The (11-20) surface of GaAlN2 in P3m1 (7.9 Å film) was studied in HSE06@PBE, where its computed smallest direct gap equals 3.267 eV. The (11-20) surface of β-NaS in P63/mmc (4.5 Å film) was studied in DFT (PBE), where its computed smallest direct gap equals 1.845 eV. The (11-20) face of trigonal Cd2STe in No. 156 (8.7 Å film) was studied in HSE06 hybrid DFT, where its computed smallest direct gap equals 2.428 eV. The (11-20) surface of InAl2BP4 in P3m1 (5.6 Å film) was studied in PBE0@PBE, where its computed smallest direct gap equals 1.891 eV. The (11-20) surface of InGaNSb in P3m1 (3.9 Å film) was studied in RPBE+D3, where its computed smallest direct gap equals 1.575 eV. The (11-20) face of trigonal B2NP in No. 156 (4.3 Å film) was studied in HSE06@PBE, where its computed smallest direct gap equals 1.631 eV. The (0001) surface of Sr3AlN3 in P63/m (5.3 Å film) was studied in DFT (PBEsol), where its computed smallest direct gap equals 0.752 eV. Within DFT (PBEsol), the (110) face of tetragonal Pb3Se2Te in No. 139 (9.3 Å film) is found to have a computed smallest direct gap of 0.538 eV. The (010) surface of InGaAlN3 in Cm (14.7 Å film) was studied in DFT (PBEsol), where its computed smallest direct gap equals 1.243 eV. The (11-20) surface of LiAlS2 in P3m1 (11.3 Å film) was studied in revPBE, where its computed smallest direct gap equals 2.519 eV. Within HSE06 hybrid DFT, the (001) face of orthorhombic InS in No. 58 (5.9 Å film) is found to have a computed smallest direct gap of 1.687 eV. As measured, bulk InS (Pnnm) has a smallest direct gap of 2.45 eV (single crystal, 290 K, electroreflectance). The (100) face of orthorhombic SnGeO4 in No. 65 (12.9 Å film) was studied in HSE06@PBE, where its computed smallest direct gap equals 2.370 eV. Within HSE06@PBE, the (11-20) surface of CaBe2As2 in P-3m1 (3.9 Å film) is found to have a computed smallest direct gap of 2.893 eV. Within HSE06@PBE, the (100) surface of LiZnPS4 in I-4 (5.7 Å film) is found to have a computed smallest direct gap of 4.014 eV. The (11-20) surface of CuPt-ordered GaAlAs2 in R3m (16.1 Å film) was studied in HSE06@PBE, where its computed smallest direct gap equals 1.832 eV. A sheet of trigonal InGaSe2 in No. 156 (3 layers) was studied in PBE0@PBE, where its computed smallest direct gap equals 1.994 eV.